Computed values

## Y2TaNbO8 (space group C2), -1.5% biaxial strain in the (100) plane
MACE-MPA-0 (machine-learned potential) results
volume: 13 Å³ per atom

## Pb2Zr2Ni3O8 (space group I4/mmm)
DFT-LDA results
remark: doubtful: it includes the strain energy of another functional's geometry
energy of formation: -1.9 eV per atom

## magnesium silicon phosphide (space group Pna21)
GGA-PBEsol results
lattice constant a: 6.548 Å
lattice constant b: 8.052 Å
lattice constant c: 6.324 Å
density: 2.278 g/cm³
mean distance to the nearest neighbour: 2.311 Å
shortest distance from Mg to another atom: 2.523 Å
expt.: MgSiP2 (chalcopyrite, I-42d): density = 2.3 g/cm³ (298 K, X-ray)

## GeSiO3, ultrathin sheet
GGA-PBE results
calculated smallest direct gap: 4.652 eV

## Bi2Al4O9 (space group Pbam), ε_biax = -2.25% in the (001) plane
LAK results
mean electron mass: 0.58 electron masses

## AuInI4 (space group C2/m), P = 3 GPa
HSE06+D3(BJ) results
calculated band gap: 0.6 eV

## ordered Sn0.5Si0.5O2 (space group P21)
GGA-PBEsol results
lattice constant a: 5.330 Å
lattice constant b: 4.237 Å
lattice constant c: 7.807 Å
density: 3.970 g/cm³
mean distance to the nearest neighbour: 1.745 Å
β of the conventional cell: 90.08 °

## potassium hexafluorotitanate (space group P-3m1)
r2SCAN meta-GGA results
volume: 14 Å³ per atom
expt.: volume = 14.63 Å³/atom (diffraction)

## PtNi2 (space group C2/m)
GGA-PBE results
energy of formation: 0.0 eV per atom

## RuCuAl4 (space group P4/mmm)
GGA-PBEsol results
lattice constant a: 4.271 Å
lattice constant c: 5.391 Å
density: 4.602 g/cm³
mean distance to the nearest neighbour: 2.518 Å
shortest distance from Ru to its first shell of neighbours: 2.514 Å
longest distance from Ru to its first shell of neighbours: 2.695 Å

## AgCuF4 (space group P21/c), [001]–[010] shear strain: +1.2%
PBE+D3(BJ) results
mean distance to the nearest neighbour: 1.915 Å
shortest distance from F to its first shell of neighbours: 1.860 Å

## zinc-blende cadmium telluride (space group F-43m), P = 2 GPa
HSE06@PBE results
calculated band gap: 1.6 eV
expt.: CdTe (β, F-43m) at ambient pressure: band gap = 1.44 eV (300 K)